Computed values

We ran PET-OMat-S (machine-learned potential) on CrRu$_2$ (C2/m) (-1.2% biaxial strain parallel to (001)) and found that its volume is 13.0 Å³/atom. We ran PBEsol on Ru$_3$Cu$_2$Al$_5$ (P2/m) and found that its volume is 13.1 Å³/atom. When Zn$_6$SSe$_2$Te$_3$ (Aem2) is calculated with Stillinger-Weber (force field), the volume is 25.2 Å³/atom. We ran r2SCAN on NaScTe2 (R-3m) and found that its volume is 28.9 Å³/atom. We ran PBEsol on Zr$_2$Mn$_6$B (Fm$\bar{3}$m) (parallel spins) and found that its volume is 12.7 Å³/atom. When CrCo (R$\bar{3}$m) is calculated with PBEsol, the volume is 10.6 Å³/atom. We ran r2SCAN on MgZnLa$_2$In$_2$ (Cmme) and found that its volume is 27.8 Å³/atom. We ran LDA on Ti$_2$CrN$_3$ (I4/mmm) (-2.25% biaxial strain parallel to (001)) and found that its volume is 8.5 Å³/atom. We ran r2SCAN+rVV10 on C$_{12}$Br$_8$N$_4$S$_2$ (C2/m) and found that its volume is 18.1 Å³/atom. We ran r2SCAN on Zr4Ru2NiGa (R-3m) and found that its volume is 17.5 Å³/atom. We ran AM05 on Cu$_4$PtAl$_5$ (P4/mmm) and found that its volume is 13.3 Å³/atom. When Hf2TlC (P63/mmc) (+3% uniaxial strain along [0001]) is calculated with r2SCAN, the volume is 18.0 Å³/atom. When Sn5CdTe6 (C2/m) (+2% uniaxial strain along [010]) is calculated with r2SCAN, the volume is 31.8 Å³/atom. We ran PBEsol on Ga5AsSb4 (I-4) (-0.75% biaxial strain in the (110) plane) and found that its volume is 27.0 Å³/atom. We ran TM on LaCuO3 (Ama2) (remark: doubtful: the cell isn't fully relaxed) and found that its volume is 13.8 Å³/atom. As measured, LaCuO3 (P4/mmm) has a volume of 11.59 Å³/atom (diffraction). When Cd4HgTe2Se3 (Cm) (+1.5% biaxial strain in the (100) plane) is calculated with SevenNet-l3i5 (machine-learned potential), the volume is 33.2 Å³/atom. When Ca$_3$MgO$_{12}$ (C2) is calculated with r2SCAN, the volume is 11.4 Å³/atom. We ran optB88-vdW on LuPo (lutetium polonide) (Fm$\bar{3}$m) and found that its volume is 30.2 Å³/atom. As measured, it has a volume of 29.20 Å³/atom (diffraction). When C$_2$H$_{10}$N$_2$Te$_5$ (P2$_1$2$_1$2) is calculated with r2SCAN+D3(BJ), the volume is 14.9 Å³/atom. When CdHg$_3$Zn$_4$Se$_8$ (P3m1) is calculated with HSE06, the volume is 26.2 Å³/atom. When Ge$_2$Ga$_2$S$_5$ (P$\bar{3}$m1) is calculated with r2SCAN+rVV10, the volume is 19.0 Å³/atom. When C$_{22}$F$_{14}$ (perfluoropentacene) (C2/m) (at p = 2 GPa) is calculated with r2SCAN+D3(BJ), the volume is 11.0 Å³/atom. In experiments on C22F14 (C2/m) at ambient pressure, the volume is 12.50 Å³/atom (diffraction). We ran PET-OMat-S (machine-learned potential) on NiAuSn8 (C222) (-3% biaxial strain in the (001) plane) and found that its volume is 24.1 Å³/atom. We ran PBEsol on ordered MgS0.2Se0.2Te0.6 (R3m) (-1.2% uniaxial strain along [1-100]) and found that its volume is 29.4 Å³/atom. When Au$_6$ZnGa (P$\bar{6}$m2) is calculated with PET-OMAD-S (machine-learned potential), the volume is 16.4 Å³/atom. When InNbO4 (C2/c) is calculated with r2SCAN, the volume is 11.6 Å³/atom. As measured, InNbO4 (P2/c) has a volume of 11.96 Å³/atom (diffraction). When MnRu$_8$Pt$_2$Pd (Amm2) is calculated with PBEsol (remark: not the ground state), the volume is 13.6 Å³/atom. We ran PBEsol on SrAg$_4$Zn (P$\bar{6}$m2) (+2% biaxial strain parallel to (0001)) and found that its volume is 20.9 Å³/atom. When CH4N2O (Pnma) is calculated with HSE06+D3, the volume is 8.2 Å³/atom. We ran PBEsol on Fe$_7$Pt$_2$Co$_5$ (P4/mmm) and found that its volume is 11.8 Å³/atom. We ran PET-OMat-S (machine-learned potential) on CoRh$_3$Cu$_4$Al$_8$ (Imm2) (+1.5% biaxial strain parallel to (001)) and found that its volume is 13.6 Å³/atom. When Pt10InPb (Pmmm) is calculated with HSE06, the volume is 16.1 Å³/atom.